Computed values

LuAuF6 [R-3] was studied in SevenNet-l3i5 (machine-learned potential) (remark: doubtful: it relaxed to a cell whose proportions differ from the given one's by over 8%), where its formation energy equals -2.49 eV per atom. tetragonal KSr2Ca3 intermetallic [P4/mmm] was studied in PET-MAD-S 1.6 (machine-learned potential), where its lowest zone-center optical phonon frequency (negative if imaginary) equals 38.86 cm⁻¹. Within r2SCAN, 4H-SiC [P63mc] (-1% biaxial strain in the (11-20) plane) is found to have a volume per atom of 10.2 Å3/atom. As measured, unstrained SiC (51-layer polytype, R3m) has a volume of 10.34 Å³/atom (diffraction). monoclinic hafnium triselenide [P21/m] (-1.5% biaxial strain in the (001) plane) was studied in r2SCAN+D3(BJ), where its strain energy equals 4.648 meV atom⁻¹ and its average of the two in-plane principal stresses (tension taken as positive) equals -2.160 GPa.